Relaxed structures from a DFT study of Ba on Ge's site in GeSe2 (I-42d)

They can include metastable forms and reference structures, such as a clean host or a free molecule. Learned potentials proposed many of the starting structures, and made any amorphous part.

A periodic cell (1 Ba, 15 Ge and 32 Se atoms, charge -1, net moment 1 μB), relaxed in DD-RSH-CAM with forces of up to 0.13 eV/Å left:
48
Lattice="-11.5864 0 0 0 -11.5864 0 -5.7932 -5.7932 9.6418" pbc="T T T"
Ge -5.548 -11.559 0.044
Ge -0.112 -5.895 0.097
Ge -5.724 -5.778 0.102
Se -10.688 -10.57 1.073
Se -10.451 -4.135 1.079
Se -4.166 -10.101 1.302
Se -7.113 -7.277 1.287
Se -1.574 -7.296 1.264
Se -4.213 -4.38 1.283
Se -6.935 -1.404 1.335
Se -1.429 -1.002 1.58
Ge -11.737 -8.925 2.29
Ge -5.718 -8.766 2.479
Ge -5.587 -2.894 2.515
Ge -11.767 -2.69 2.491
Se -10.206 -7.46 3.324
Se -9.995 -13.017 3.421
Se -7.231 -10.238 3.565
Se -7.15 -4.313 3.555
Se -13.062 -4.22 3.713
Se -13.156 -10.111 3.768
Se -4.405 -7.283 3.771
Se -4.335 -13.055 3.877
Ge -8.779 -8.804 4.604
Ge -8.691 -2.918 4.669
Ge -14.453 -14.452 5.047
Ge -14.427 -8.582 4.974
Se -7.563 -7.031 5.556
Se -10.287 -4.275 5.696
Se -12.843 -7.066 5.767
Se -7.325 -13.063 5.953
Se -10.194 -10.136 5.967
Se -13.049 -12.955 6.227
Se -4.292 -10.002 6.252
Se -4.154 -4.353 6.331
Ge -8.869 -5.588 7.028
Ge -8.852 -11.714 7.091
Ge -14.078 -5.739 7.307
Ge -14.48 -11.508 7.439
Se -7.308 -16.108 8.228
Se -10.094 -7.202 8.297
Se -12.619 -15.839 8.425
Se -7.422 -10.416 8.44
Ba -6.208 -7.494 8.376
Se -10.206 -13.056 8.45
Se -15.924 -13.004 8.572
Se -13.014 -10.108 8.656
Se -14.88 -7.169 8.831

A periodic cell (1 Ba, 15 Ge and 32 Se atoms, charge -2), relaxed in DD-RSH-CAM:
48
Lattice="-11.5864 0 0 0 -11.5864 0 -5.7932 -5.7932 9.6418" pbc="T T T"
Ge -5.797 -11.58 0.05
Se -4.369 -4.292 1.138
Se -7.205 -7.284 1.166
Se -1.269 -7.307 1.249
Se -10.32 -4.357 1.243
Se -4.414 -10.159 1.327
Se -1.919 -1.87 1.257
Se -7.186 -1.459 1.276
Se -9.621 -9.706 1.379
Ge -11.949 -3.032 2.397
Ge -11.228 -8.565 2.468
Ge -5.782 -8.631 2.482
Ge -5.796 -2.945 2.45
Se -10.38 -13.093 3.364
Se -12.794 -10.095 3.454
Se -4.183 -7.256 3.53
Se -7.376 -4.327 3.519
Se -13.145 -4.514 3.81
Se -4.478 -13.2 3.875
Se -7.095 -9.964 3.915
Se -10.053 -7.063 3.868
Ge -8.854 -2.817 4.61
Ge -14.32 -8.76 4.665
Ge -8.623 -8.526 5.006
Ge -14.561 -3.063 4.979
Se -7.426 -12.882 5.718
Se -4.183 -10.258 5.785
Se -12.85 -7.317 5.783
Se -10.323 -4.225 5.758
Se -13.065 -13.185 6.101
Se -10.113 -9.986 6.141
Se -7.318 -6.977 6.225
Se -4.271 -4.611 6.217
Ge -14.44 -11.611 7.187
Ge -8.748 -11.601 7.183
Ge -14.312 -6.145 7.224
Ge -8.857 -5.405 7.192
Se -7.74 -15.377 8.294
Se -13.049 -16.079 8.4
Se -15.923 -13.018 8.354
Se -7.24 -10.227 8.353
Se -15.43 -7.725 8.377
Se -10.117 -7.053 8.386
Se -10.098 -13.032 8.492
Se -13.081 -10.179 8.479
Ba -5.788 -17.307 9.567
Ge -11.581 -11.59 9.635
Ge -5.794 -11.625 9.589

A periodic cell (1 Ba, 15 Ge and 32 Se atoms, charge -1, net moment 1 μB), relaxed in DD-RSH-CAM with forces of up to 0.11 eV/Å left:
48
Lattice="-11.5864 0 0 0 -11.5864 0 -5.7932 -5.7932 9.6418" pbc="T T T"
Ge -5.785 -11.568 -0.001
Ba -0.159 -11.59 0.237
Se -7.229 -7.309 1.102
Se -4.39 -4.396 1.109
Se -10.303 -4.288 1.218
Se -7.175 -1.455 1.226
Se -4.414 -10.152 1.291
Se -9.681 -9.674 1.329
Se -1.29 -7.23 1.282
Se -2.089 -2.097 1.486
Ge -5.795 -8.623 2.438
Ge -5.769 -2.95 2.351
Ge -11.248 -8.522 2.471
Ge -11.889 -3.156 2.564
Se -10.395 -13.1 3.423
Se -12.786 -10.074 3.482
Se -4.203 -7.256 3.51
Se -4.162 -13.239 3.587
Se -7.271 -4.274 3.575
Se -7.137 -9.941 3.849
Se -10.083 -7.021 3.872
Se -13.068 -4.642 3.946
Ge -8.782 -14.367 4.649
Ge -14.378 -8.773 4.669
Ge -8.622 -8.483 4.973
Ge -14.481 -3.122 5.024
Se -7.354 -12.826 5.71
Se -4.249 -10.283 5.756
Se -12.932 -7.353 5.846
Se -10.238 -4.192 5.794
Se -13.051 -13.139 6.073
Se -10.095 -9.967 6.106
Se -7.269 -6.989 6.201
Se -4.324 -4.54 6.22
Ge -14.482 -11.604 7.159
Ge -8.702 -11.527 7.171
Ge -14.397 -6.116 7.242
Ge -8.756 -5.394 7.196
Se -7.576 -15.393 8.271
Se -7.168 -10.168 8.347
Se -13.052 -16.074 8.36
Se -15.93 -13.021 8.36
Se -10.052 -13.004 8.424
Se -13.098 -10.179 8.426
Se -15.574 -7.641 8.411
Se -10.045 -7.031 8.389
Ge -11.617 -11.628 9.557
Ge -5.778 -11.614 9.596

A periodic cell (16 Ge and 32 Se atoms), relaxed in DD-RSH-CAM:
48
Lattice="-11.5864 0 0 0 -11.5864 0 -5.7932 -5.7932 9.6418" pbc="T T T"
Se -1.4 -1.444 1.146
Se -10.152 -10.138 1.164
Se -4.346 -10.138 1.191
Se -7.187 -7.243 1.189
Se -1.407 -7.241 1.164
Se -10.158 -4.345 1.171
Se -4.346 -4.346 1.203
Se -7.182 -1.448 1.172
Ge -11.571 -8.687 2.367
Ge -5.766 -8.688 2.395
Ge -11.569 -2.882 2.365
Ge -5.764 -2.883 2.393
Se -10.113 -13.047 3.561
Se -4.317 -13.042 3.594
Se -13.008 -10.105 3.588
Se -7.212 -10.109 3.599
Se -10.111 -7.272 3.567
Se -4.313 -7.269 3.596
Se -13.012 -4.292 3.581
Se -7.218 -4.299 3.594
Ge -14.456 -14.466 4.797
Ge -14.448 -8.684 4.801
Ge -8.678 -8.691 4.786
Ge -8.684 -2.884 4.783
Se -13.034 -13.032 6.014
Se -7.267 -13.031 5.999
Se -10.1 -10.135 5.995
Se -4.282 -10.134 6.005
Se -13.022 -7.239 6.001
Se -7.261 -7.238 5.987
Se -10.106 -4.34 5.974
Se -4.28 -4.343 5.992
Ge -14.452 -11.58 7.218
Ge -8.681 -11.578 7.204
Ge -14.449 -5.792 7.2
Ge -8.681 -5.78 7.183
Se -13.006 -15.955 8.408
Se -7.216 -15.953 8.376
Se -15.904 -13.004 8.412
Se -10.114 -12.997 8.426
Se -13.008 -10.16 8.428
Se -7.217 -10.158 8.391
Se -15.902 -7.207 8.395
Se -10.109 -7.2 8.411
Ge -11.562 -11.578 9.635
Ge -5.78 -11.584 9.602
Ge -11.557 -5.783 9.617
Ge -5.772 -5.785 9.587

A periodic cell (1 Ba, 15 Ge and 32 Se atoms, charge +1, net moment 1 μB), relaxed in HSE06:
48
Lattice="-11.5864 0 0 0 -11.5864 0 -5.7932 -5.7932 9.6418" pbc="T T T"
Ge -5.615 -11.392 0.05
Ge -5.75 -5.85 0.143
Ge -0.107 -5.817 0.115
Se -10.873 -10.858 1.129
Se -1.552 -7.375 1.148
Se -10.356 -4.098 1.098
Se -1.106 -12.365 1.328
Se -4.371 -4.268 1.264
Se -4.214 -10.062 1.392
Se -7.185 -7.274 1.363
Se -7.136 -1.12 1.395
Ge -11.824 -8.984 2.294
Ge -5.814 -2.852 2.474
Ge -11.608 -2.59 2.493
Ge -5.748 -8.703 2.583
Se -10.131 -7.629 3.154
Se -13.107 -4.079 3.497
Se -9.98 -12.914 3.611
Se -7.286 -4.284 3.6
Se -4.428 -12.999 3.746
Se -7.116 -10.229 3.784
Se -13.209 -10.15 3.789
Se -4.421 -7.181 3.822
Ge -8.831 -8.878 4.676
Ge -8.726 -14.467 4.837
Ge -14.534 -14.414 4.921
Ge -14.375 -8.48 4.926
Se -7.711 -7.004 5.543
Se -12.725 -6.945 5.593
Se -10.352 -4.201 5.852
Se -13.103 -12.951 6.109
Se -7.325 -13.02 6.079
Se -10.262 -10.116 6.086
Se -4.215 -9.91 6.236
Se -4.143 -4.392 6.256
Ge -8.93 -5.604 7.107
Ge -8.856 -11.65 7.212
Ge -13.936 -5.665 7.193
Ge -14.472 -11.51 7.404
Ba -5.911 -7.517 8.072
Se -7.225 -16.181 8.163
Se -10.203 -7.151 8.414
Se -12.727 -15.681 8.456
Se -10.184 -13.083 8.509
Se -15.982 -12.941 8.521
Se -7.491 -10.28 8.601
Se -12.944 -10.176 8.601
Se -14.494 -7.316 8.739

A periodic cell (1 Ba, 15 Ge and 32 Se atoms, charge +1, atomic moments summing to 0.6 μB), relaxed in r2SCAN+rVV10:
48
Lattice="-11.5864 0 0 0 -11.5864 0 -5.7932 -5.7932 9.6418" pbc="T T T"
Ge -5.634 -11.374 0.112
Ge -0.091 -5.817 0.101
Ge -5.736 -5.838 0.221
Se -10.802 -10.852 0.98
Se -1.577 -7.391 1.078
Se -1.032 -0.815 1.057
Se -10.292 -4.184 1.156
Se -4.357 -4.25 1.343
Se -7.205 -7.266 1.418
Se -4.214 -10.054 1.454
Se -7.165 -1.096 1.457
Ge -11.833 -9.034 2.176
Ge -11.602 -2.579 2.393
Ge -5.81 -2.816 2.538
Ge -5.763 -8.695 2.644
Se -10.175 -7.666 3.089
Se -13.082 -4.086 3.448
Se -10.01 -12.88 3.576
Se -13.176 -10.214 3.715
Se -7.293 -4.256 3.66
Se -4.4 -12.967 3.797
Se -7.118 -10.222 3.887
Se -4.412 -7.205 3.925
Ge -8.918 -8.891 4.672
Ge -14.481 -14.42 4.905
Ge -8.781 -14.422 4.855
Ge -14.302 -8.546 4.919
Se -7.884 -6.913 5.444
Se -12.67 -6.979 5.611
Se -10.434 -4.105 5.92
Se -13.033 -12.99 6.134
Se -7.351 -13 6.109
Se -10.326 -10.105 6.134
Se -4.153 -10.007 6.199
Se -4.114 -4.39 6.256
Ge -9.005 -5.559 7.136
Ge -13.915 -5.696 7.208
Ge -8.867 -11.608 7.257
Ge -14.423 -11.572 7.437
Ba -5.842 -7.499 7.731
Se -7.243 -16.166 8.139
Se -12.757 -15.678 8.499
Se -15.994 -12.993 8.501
Se -10.21 -7.139 8.48
Se -10.182 -13.063 8.559
Se -7.466 -10.217 8.612
Se -12.948 -10.188 8.659
Se -14.517 -7.319 8.774

A periodic cell (1 Ba, 15 Ge and 32 Se atoms, charge -2), relaxed in HSE06:
48
Lattice="-11.5864 0 0 0 -11.5864 0 -5.7932 -5.7932 9.6418" pbc="T T T"
Ge -5.797 -11.606 0.056
Se -7.221 -7.282 1.149
Se -1.277 -7.25 1.243
Se -4.37 -4.294 1.16
Se -4.41 -10.159 1.3
Se -9.647 -9.696 1.278
Se -10.325 -4.31 1.258
Se -7.192 -1.447 1.32
Se -1.954 -1.855 1.356
Ge -11.234 -8.564 2.404
Ge -5.797 -8.645 2.452
Ge -11.954 -3.016 2.454
Ge -5.803 -2.955 2.477
Se -10.379 -13.077 3.427
Se -12.796 -10.095 3.397
Se -4.208 -7.261 3.511
Se -7.38 -4.331 3.553
Se -10.042 -7.069 3.81
Se -4.499 -13.201 3.908
Se -7.121 -9.976 3.881
Se -13.135 -4.512 3.861
Ge -14.317 -8.764 4.619
Ge -8.849 -2.819 4.66
Ge -8.63 -8.528 4.979
Ge -14.571 -3.059 5.008
Se -4.17 -10.273 5.736
Se -12.838 -7.331 5.742
Se -7.406 -12.896 5.769
Se -10.31 -4.242 5.807
Se -13.068 -13.186 6.133
Se -10.127 -9.999 6.097
Se -7.305 -6.997 6.207
Se -4.281 -4.627 6.229
Ge -14.433 -11.581 7.185
Ge -8.745 -11.574 7.182
Ge -14.306 -6.172 7.197
Ge -8.832 -5.434 7.221
Se -7.715 -15.421 8.346
Se -15.939 -12.972 8.346
Se -7.235 -10.181 8.332
Se -15.405 -7.775 8.334
Se -13.041 -16.115 8.383
Se -10.124 -7.085 8.388
Se -10.089 -13.009 8.491
Se -13.072 -10.151 8.483
Ge -11.587 -11.581 9.639
Ge -5.796 -11.571 9.586
Ba -5.784 -5.827 9.567

A periodic cell (1 Ba, 15 Ge and 32 Se atoms, charge +1, net moment 1 μB), relaxed in DD-RSH-CAM:
48
Lattice="-11.5864 0 0 0 -11.5864 0 -5.7932 -5.7932 9.6418" pbc="T T T"
Ge -5.631 -11.376 0.104
Ge -0.095 -5.817 0.098
Ge -5.749 -5.832 0.209
Se -10.829 -10.864 1.017
Se -1.55 -7.399 1.082
Se -10.321 -4.177 1.143
Se -1.019 -0.824 1.089
Se -4.391 -4.249 1.337
Se -7.18 -7.266 1.419
Se -7.15 -1.104 1.432
Se -4.242 -10.058 1.459
Ge -11.828 -9.034 2.194
Ge -11.596 -2.583 2.407
Ge -5.827 -2.82 2.535
Ge -5.763 -8.693 2.651
Se -10.163 -7.681 3.091
Se -13.084 -4.062 3.456
Se -10.009 -12.893 3.575
Se -13.18 -10.199 3.714
Se -7.306 -4.246 3.654
Se -4.42 -12.991 3.803
Se -7.12 -10.205 3.877
Se -4.411 -7.212 3.917
Ge -8.902 -8.881 4.669
Ge -14.49 -14.419 4.908
Ge -8.779 -14.421 4.851
Ge -14.307 -8.54 4.907
Se -7.868 -6.927 5.461
Se -12.694 -6.978 5.611
Se -10.408 -4.109 5.919
Se -13.064 -12.987 6.134
Se -7.373 -12.996 6.105
Se -10.29 -10.106 6.122
Se -4.131 -9.977 6.212
Se -4.083 -4.4 6.257
Ge -8.988 -5.56 7.122
Ge -13.904 -5.698 7.214
Ge -8.862 -11.605 7.261
Ge -14.431 -11.562 7.431
Ba -5.861 -7.514 7.763
Se -7.219 -16.201 8.125
Se -10.221 -7.112 8.449
Se -12.734 -15.691 8.486
Se -15.991 -12.967 8.503
Se -10.179 -13.041 8.565
Se -7.462 -10.229 8.612
Se -12.961 -10.197 8.653
Se -14.525 -7.317 8.77

A periodic cell (1 Ba, 15 Ge and 32 Se atoms, charge +1, atomic moments summing to 0.6 μB), relaxed in r2SCAN+rVV10:
48
Lattice="-11.5864 0 0 0 -11.5864 0 -5.7932 -5.7932 9.6418" pbc="T T T"
Ge -5.615 -11.393 0.06
Ge -5.738 -5.859 0.142
Ge -0.104 -5.819 0.113
Se -10.862 -10.845 1.108
Se -1.579 -7.363 1.143
Se -10.333 -4.108 1.109
Se -1.113 -12.362 1.319
Se -4.346 -4.274 1.265
Se -4.197 -10.05 1.383
Se -7.195 -7.272 1.363
Se -7.14 -1.118 1.424
Ge -11.838 -8.976 2.283
Ge -5.794 -2.854 2.479
Ge -11.603 -2.59 2.488
Ge -5.748 -8.702 2.584
Se -10.141 -7.617 3.152
Se -13.106 -4.094 3.483
Se -9.972 -12.909 3.621
Se -7.262 -4.298 3.61
Se -4.4 -12.978 3.73
Se -13.209 -10.157 3.797
Se -7.12 -10.244 3.787
Se -4.422 -7.169 3.827
Ge -8.842 -8.883 4.674
Ge -8.723 -14.479 4.837
Ge -14.525 -14.413 4.915
Ge -14.375 -8.481 4.935
Se -7.721 -6.998 5.533
Se -12.719 -6.939 5.596
Se -10.378 -4.204 5.837
Se -13.077 -12.96 6.115
Se -7.312 -13.025 6.076
Se -10.286 -10.114 6.09
Se -4.234 -9.935 6.226
Se -4.165 -4.382 6.249
Ge -8.95 -5.602 7.11
Ge -8.859 -11.654 7.204
Ge -13.952 -5.658 7.195
Ge -14.469 -11.522 7.408
Ba -5.895 -7.493 8.061
Se -7.265 -16.146 8.176
Se -10.193 -7.171 8.441
Se -12.748 -15.673 8.476
Se -10.183 -13.103 8.495
Se -15.979 -12.968 8.526
Se -7.488 -10.272 8.59
Se -12.931 -10.173 8.598
Se -14.489 -7.311 8.744

A periodic cell (1 Ba, 15 Ge and 32 Se atoms, charge -2), relaxed in DD-RSH-CAM:
48
Lattice="-11.5864 0 0 0 -11.5864 0 -5.7932 -5.7932 9.6418" pbc="T T T"
Ge -5.795 -11.604 0.055
Se -7.216 -7.277 1.155
Se -1.276 -7.251 1.24
Se -4.377 -4.294 1.166
Se -4.412 -10.162 1.307
Se -9.649 -9.693 1.286
Se -10.325 -4.314 1.26
Se -7.19 -1.446 1.315
Se -1.947 -1.851 1.356
Ge -11.236 -8.562 2.404
Ge -5.796 -8.645 2.454
Ge -11.954 -3.02 2.452
Ge -5.808 -2.952 2.479
Se -10.384 -13.084 3.427
Se -12.796 -10.093 3.401
Se -4.204 -7.269 3.514
Se -7.38 -4.329 3.557
Se -10.042 -7.068 3.805
Se -4.5 -13.207 3.91
Se -7.124 -9.976 3.876
Se -13.139 -4.511 3.859
Ge -14.31 -8.761 4.627
Ge -8.85 -2.817 4.66
Ge -8.631 -8.525 4.97
Ge -14.572 -3.061 5.008
Se -4.166 -10.266 5.742
Se -12.833 -7.324 5.746
Se -7.416 -12.893 5.77
Se -10.305 -4.235 5.813
Se -13.068 -13.188 6.13
Se -10.121 -9.997 6.09
Se -7.313 -6.999 6.207
Se -4.28 -4.63 6.225
Ge -14.435 -11.587 7.183
Ge -8.748 -11.571 7.183
Ge -14.304 -6.168 7.197
Ge -8.834 -5.435 7.224
Se -7.711 -15.422 8.338
Se -15.942 -12.974 8.343
Se -7.231 -10.187 8.329
Se -15.407 -7.768 8.332
Se -13.038 -16.117 8.383
Se -10.127 -7.088 8.388
Se -10.093 -13.008 8.486
Se -13.068 -10.163 8.477
Ge -11.584 -11.583 9.64
Ge -5.794 -11.572 9.585
Ba -5.785 -5.821 9.571
